compound; space group; system; lab value; method; calculated E_g [eV]
cubic perovskite cesium calcium fluoride; -; -2% biaxial strain in the (001) plane; -; PBEsol; 7.3
ordered In0.5Ga0.5Sb0.75P0.25; R3m, rhombohedral; +2% biaxial strain in the (0001) plane; -; PBE; 0.0
TiZr2Pb3O9; Amm2, orthorhombic; -; -; PBE; 2.6
A-type yttrium oxide; P-3m1, trigonal; +3% biaxial strain in the (11-20) plane; unstrained Y2O3 (cubic, Ia-3): band gap = 5.6 eV; GW (G0W0@PBEsol); 5.8
TaBiBa2O6; Pmm2, orthorhombic; -; TaBiBa2O6 (R-3): band gap = 3.2 eV (film, 40 nm, optical absorption); AM05; 1.9
AlInO3; R3c, rhombohedral; -; -; HSE06@PBE; 4.0
AlScIn4N6; P3m1, trigonal; at 15 GPa; -; PBEsol; 0.9
FeCo3Pd2; P3m1; -; -; LDA; 0.0
BaH2GeO4; I-42d; on the lattice of SrH2GeO4; -; mBJ; 7.1
ordered Al0.25Ga0.75P; P-43m, cubic; +1.5% biaxial strain in the (001) plane; -; HSE06@PBE; 2.0
LiZn; R-3m; at 3 GPa; -; PBE; 0.0
SnGe; P63mc; at 4.5 GPa; -; r²SCAN; 0.0
SnHfO4; I4_1/a, tetragonal; -; -; HSE06@PBE; 4.8
ordered In0.5Al0.5BN2; P3m1, trigonal; -; -; PBE0@PBE; 2.5
PtPdFeMn; Pmm2, orthorhombic; on the lattice of MnFePdNi; -; RPBE; 0.0
LiBr (lithium bromide); P6_3/mmc, hexagonal; -; LiBr (Fm-3m): band gap = 7.6 eV; PBE+SOC; 4.8